SevenNet-0 (machine-learned potential) run on In2Co2AuNi (space group P3m1) (remark: without LO-TO splitting) finished: highest optical phonon frequency at Γ = 187 cm^-1
PBE+D4 run on In2CaSi2 (space group P4mm) (remark: without LO-TO splitting) finished: highest optical phonon frequency at Γ = 332 cm^-1
PBEsol run on Zn2HgCdS4 (space group P3m1) (remark: without LO-TO splitting) finished: highest optical phonon frequency at Γ = 333 cm^-1
LDA run on TlI, isolated sheet, +3% in-plane biaxial strain (remark: without LO-TO splitting) finished: highest optical phonon frequency at Γ = 100 cm^-1
MACE-MPA-0 (machine-learned potential) run on ZnCuO2 (space group P3m1) (remark: without LO-TO splitting) finished: highest optical phonon frequency at Γ = 441 cm^-1
PBE+D3(BJ) run on AlSb, +1.6% [110] uniaxial strain (remark: without LO-TO splitting) finished: highest optical phonon frequency at Γ = 317 cm^-1; vs measured: unstrained AlSb (F-43m): highest zone-centre phonon = 319 cm⁻¹ (infrared reststrahlen reflectivity)
PW91 run on PtO2, sheet, -1.6% biaxial strain in its plane (remark: without LO-TO splitting) finished: highest optical phonon frequency at Γ = 582 cm^-1
AM05 run on PbTaGe2 (space group Pmm2) (remark: without LO-TO splitting) finished: highest optical phonon frequency at Γ = 261 cm^-1
PBE run on B1 MgS, shear strain of +5.4% between the [001] and [110] directions (remark: without LO-TO splitting) finished: highest optical phonon frequency at Γ = 224 cm^-1; vs measured: unstrained MgS (Fm-3m): highest zone-centre phonon = 240 cm⁻¹ (infrared spectroscopy)
MACE-MPA-0 (machine-learned potential) run on Sn2Ag3Ni3 (space group Pmm2) (remark: without LO-TO splitting) finished: highest optical phonon frequency at Γ = 187 cm^-1
PET-OMat-S (machine-learned potential) run on rock-salt GaN (space group Fm-3m) (remark: without LO-TO splitting) finished: highest optical phonon frequency at Γ = 205 cm^-1; vs measured: GaN (F-43m): highest zone-centre phonon = 552 cm⁻¹
LDA run on NbTi (space group Cmmm) (remark: without LO-TO splitting) finished: highest optical phonon frequency at Γ = 171 cm^-1
LDA run on InTlP2 (space group R3m), biaxial ε∥ = +2%, (11-20) plane (remark: without LO-TO splitting) finished: highest optical phonon frequency at Γ = 307 cm^-1
PBE run on LiPN2 (space group I-42d), -1.5% biaxial strain in the (001) plane (remark: without LO-TO splitting) finished: highest optical phonon frequency at Γ = 1022 cm^-1
PBE run on PbSi2C3 (space group P3m1) (remark: without LO-TO splitting) finished: highest optical phonon frequency at Γ = 862 cm^-1
r2SCAN run on AlYO3 (space group R32) (remark: without LO-TO splitting) finished: highest optical phonon frequency at Γ = 716 cm^-1
MACE-MPA-0+D3(BJ) (machine-learned potential) run on CrIn2O6 (space group P-31m), +1.5% [0001] uniaxial strain (remark: without LO-TO splitting) finished: highest optical phonon frequency at Γ = 576 cm^-1
PET-OMAD-S (machine-learned potential) run on Ga3InP3Sb (space group Pmm2) (remark: without LO-TO splitting) finished: highest optical phonon frequency at Γ = 342 cm^-1
SevenNet-0 (machine-learned potential) run on Ni2IrPtSi4 (space group Pm) (remark: without LO-TO splitting) finished: highest optical phonon frequency at Γ = 370 cm^-1
MACE-MPA-0 (machine-learned potential) run on InGa2AlSb4 (space group Cm) (remark: without LO-TO splitting) finished: highest optical phonon frequency at Γ = 285 cm^-1
PBEsol run on Na3As (space group P63/mmc) (remark: without LO-TO splitting) finished: highest optical phonon frequency at Γ = 212 cm^-1
PBEsol run on WAg2O4 (space group Fd-3m) (remark: without LO-TO splitting) finished: highest optical phonon frequency at Γ = 879 cm^-1; vs measured: highest zone-centre phonon = 912 cm⁻¹ (powder, micro-Raman)
r2SCAN+rVV10 run on rock-salt PbSe (remark: without LO-TO splitting) finished: highest optical phonon frequency at Γ = 45 cm^-1; vs measured: zone-centre TO phonon = 44 cm⁻¹ (NaCl type, 77 K)
SevenNet-l3i5+D3(BJ) (machine-learned potential) run on Fe2P-type BaCl2, -1% [11-20] uniaxial strain (remark: without LO-TO splitting) finished: highest optical phonon frequency at Γ = 220 cm^-1
PET-MAD-S 1.6 (machine-learned potential) run on AlIrRuTi (space group P4mm), -1.5% [001] uniaxial strain (remark: without LO-TO splitting) finished: highest optical phonon frequency at Γ = 433 cm^-1
PBEsol run on rhombohedral Sb (space group R-3m), +2% biaxial strain in (0001), no Poisson relaxation (remark: without LO-TO splitting) finished: highest optical phonon frequency at Γ = 135 cm^-1; vs measured: Sb (R-3m): highest zone-centre phonon = 150 cm⁻¹ (at room temperature, by Raman spectroscopy, on crystalline antimony of 99.999% purity)
MACE-MPA-0 (machine-learned potential) run on Ni3Fe3AsP2 (space group Pm) (remark: without LO-TO splitting) finished: highest optical phonon frequency at Γ = 371 cm^-1
MACE-MPA-0 (machine-learned potential) run on AuLiGa (space group F-43m) (remark: without LO-TO splitting) finished: highest optical phonon frequency at Γ = 289 cm^-1
MACE-MPA-0 (machine-learned potential) run on V2CsP2 (space group I4/mmm) (remark: without LO-TO splitting) finished: highest optical phonon frequency at Γ = 348 cm^-1
SevenNet-l3i5 (machine-learned potential) run on Al2Pd9Ge (space group P-3m1) (remark: without LO-TO splitting) finished: highest optical phonon frequency at Γ = 237 cm^-1
MACE-MPA-0 (machine-learned potential) run on VTeSe, isolated sheet (remark: without LO-TO splitting) finished: highest optical phonon frequency at Γ = 276 cm^-1
PBE run on HfZrO4 (space group Cmmm), +1% uniaxial strain along [001] (remark: without LO-TO splitting) finished: highest optical phonon frequency at Γ = 761 cm^-1